Computed values

Q: What does MGGAC give for Mo₃Ru [Pm-3n]?
A: The near-Fermi-level density of states (DOS, window half-width ≈ 0.4 eV) is 1.061 states/eV per atom.

Q: What does vdW-DF-cx give for a Seᵢ⁰ center in Hf₃TiSe₈ [R-3m] (pure-element reservoirs, 24-atom supercell) (remark: doubtful: it includes the strain energy of another functional's geometry)?
A: The ΔEf is 1.72 eV.

Task: estimate the LDA result for the (100) surface of MgCdSSe [Pmn21] (4.2 Å film) (remark: doubtful: it includes the strain energy of another functional's geometry).
Answer: surface energy 0.46 J m⁻²

Task: estimate the HSE06 result for VMoC(11-20) surface [P3m1] (7.4 Å thick film) (remark: doubtful: it includes the strain energy of another functional's geometry).
Answer: surface energy 3.65 J m⁻²

Task: estimate the r²SCAN result for Ga substituting for Mo in A15 Mo3Sn [Pm-3n] (1 in 24).
Answer: cell parameter a 5.097 Å, average distance from the impurity site to the 14 nearest atoms 2.974 Å and change in cell volume per atom 0.220 %

Task: estimate the r²SCAN result for a P(N) center (next to 1 Nb, 3 Ta and 2 V) in Ta₂NbVN₄ [Pmm2] (on 1 of 16 sublattice sites).
Answer: near-Fermi-level density of states (DOS, window half-width ≈ 0.4 eV) 0.116 states/eV per atom

Q: What does PBEsol give for BaLaS₂F [P4/nmm]?
A: The E_f is -2.65 eV atom⁻¹.

In the lab, undoped BaZrO3 (cubic perovskite, Pm-3m) shows a band gap of 5.3 eV.
Task: estimate the r²SCAN result for a Sc(Ba) center in cubic perovskite BaZrO₃ (on 1 of 8 sublattice sites).
Answer: calculated widest band gap in the vicinity of the Fermi level 3.660 eV and calculated energy gap between occupied and unoccupied states 0.000 eV

Q: What does PET-OMat-S (machine-learned potential) give for Ti₂CuPt₂ [Fmm2]?
A: The atomic volume is 15.0 Å3/atom.

Task: estimate the HSE06 result for Y₃Cu₂In₃(10-10) surface [P-62m] (12.9 Å thick film) (remark: doubtful: it includes the strain energy of another functional's geometry).
Answer: surface energy 1.35 J m⁻²

As measured, undoped RuAl2 (Fddd) has a band gap of 0.3 eV (polycrystal, 95% dense, Arrhenius fit of resistivity above 500 K).
Task: estimate the HSE06 result for a Fe(Al) center in C54 RuAl₂ (on 1 of 32 sublattice sites).
Answer: calculated widest band gap in the vicinity of the Fermi level 0.285 eV, calculated energy gap between occupied and unoccupied states 0.285 eV, total magnetic moment per cell 5 μB and maximum local spin moment 3.650 μB

Task: estimate the HLE16 result for As substituting for Se (next to 1 Cd and 3 Zn) in Cd3Zn2S2Se3 [Cm] (1 in 9) (remark: doubtful).
Answer: total magnetic moment per cell 1 μB and maximum local spin moment 0.301 μB